Q: What does optB88-vdW give for orthorhombic Ba2HgS5 [Pnma, No. 62]?
A: The formation enthalpy is -1.29 eV atom⁻¹.

Q: What does optB86b-vdW give for rhombohedral AlO3Pr?
A: The formation enthalpy is -3.49 eV atom⁻¹.

Q: What does BEEF-vdW give for K3SmAs2S8 [C2/c]?
A: The formation enthalpy is -0.96 eV atom⁻¹.

Experimentally, CO3Pb (Pnma) has a formation enthalpy of -699.2 kJ/mol (cerussite, 298.15 K).
Task: estimate the optB88-vdW result for aragonite-type CO3Pb.
Answer: formation enthalpy -1.53 eV atom⁻¹

Q: What does revPBE give for Zr2SnC MAX phase [P63/mmc]?
A: The formation enthalpy is -0.78 eV atom⁻¹.

Measurements on ScRh3 (Pm-3m) find a formation enthalpy of -206.8 kJ/mol, or -0.5358 eV/atom (powder, direct synthesis calorimetry).
Q: What does AM05 give for ScRh3 [Pm-3m]?
A: The formation enthalpy is -0.57 eV atom⁻¹.

Q: What does RPBE give for alpha′-NaO5V2?
A: The formation enthalpy is -2.25 eV atom⁻¹.

As measured, CoSi (P213) has a formation enthalpy of -24 kcal/mol (FeSi type).
Task: estimate the revPBE result for epsilon-CoSi.
Answer: formation enthalpy -0.56 eV atom⁻¹

When InPd (Pm-3m) is measured, the formation enthalpy is -122.8 kJ/mol, or -0.6364 eV/atom (powder, 320 K, liquid-tin solution calorimetry).
Task: estimate the vdW-DF-cx result for CsCl-type InPd.
Answer: formation enthalpy -0.52 eV atom⁻¹

Q: What does SCAN give for orthorhombic O6SrTa2 [Pnma, No. 62]?
A: The formation enthalpy is -3.27 eV atom⁻¹.

When O7V4 (P-1) is measured, the formation enthalpy is -2663.6 kJ/mol (298 K).
Task: estimate the PBEsol result for triclinic O7V4 [P-1, No. 2].
Answer: formation enthalpy -2.42 eV atom⁻¹

In the lab, PdSc (Pm-3m) shows a formation enthalpy of -178 kJ/mol (give or take 0.023, by direct synthesis calorimetry).
Q: What does MS2 give for B2 PdSc?
A: The formation enthalpy is -0.87 eV atom⁻¹.

Measurements on BrK (Fm-3m) find a formation enthalpy of -393.9 kJ/mol, or -2.041 eV/atom (compiled standard enthalpy).
Q: What does r2SCAN0 give for B1 BrK?
A: The formation enthalpy is -2.05 eV atom⁻¹.

Q: What does BLYP give for monoclinic GaSe2Tl (remark: it relaxed far from the starting structure)?
A: The formation enthalpy is -0.62 eV atom⁻¹.

Experiment gives K2O3Si (phase not stated) a formation enthalpy of -365.9 kcal/mol (298 K).
Task: estimate the r2SCANh result for monoclinic K2O3Si [P21/c, No. 14].
Answer: formation enthalpy -2.54 eV atom⁻¹

Measurements on C2Cr3 (Pnma) find a formation enthalpy of -87.8 kJ/mol, or -0.182 eV/atom (orthorhombic, 298 K).
Task: estimate the revTPSS result for orthorhombic C2Cr3.
Answer: formation enthalpy -0.18 eV atom⁻¹

Measurements on BaS (Fm-3m) find a formation enthalpy of -440 kJ/mol (NaCl type (B1), 298 K).
Q: What does rev-vdW-DF2 give for rock salt BaS [Fm-3m, No. 225]?
A: The formation enthalpy is -2.24 eV atom⁻¹.

Q: What does r2SCAN+D3 give for tetragonal CdGe2OS6Sr2 [P-421m, No. 113]?
A: The formation enthalpy is -1.43 eV atom⁻¹.

Task: estimate the r2SCANh result for tetragonal La2O2Te [I4/mmm, No. 139].
Answer: formation enthalpy -3.35 eV atom⁻¹

Task: estimate the rVV10 result for orthorhombic BaHgSe2 [Pmc21, No. 26].
Answer: formation enthalpy -1.16 eV atom⁻¹

As measured, Br2Ti (P-3m1) has a formation enthalpy of -402 kJ/mol (298.15 K).
Q: What does HSE06+D3 give for trigonal Br2Ti [P-3m1, No. 164]?
A: The formation enthalpy is -1.42 eV atom⁻¹.

Q: What does revTPSS give for HoAu2 [I4/mmm]?
A: The formation enthalpy is -0.84 eV atom⁻¹.

Q: What does BLYP give for orthorhombic InLiS2 [Pna21, No. 33]?
A: The formation enthalpy is -1.04 eV atom⁻¹.

Task: estimate the revPBE+D3 result for MnGeP2 [I-42d] (remark: D3 may have made this false).
Answer: formation enthalpy -0.17 eV atom⁻¹